Simulation summary

[HSE06@PBE] MgS (magnesium sulfide) (P6_3mc): theoretical smallest direct gap = 4.497 eV
[PBEsol0] AlGa2N3 (I-4m2): theoretical smallest direct gap = 4.211 eV [observed: AlGa2N3 (alloy, P63mc): band gap = 4.09 eV (film, photoluminescence peak)]
[MACE-MPA-0 (machine-learned potential)] Ge3N8Sn3 (Imm2): elastic Debye temperature = 545.5 K
[PBE] C2NbTi (P4/mmm): volume = 10.7 Å³ per atom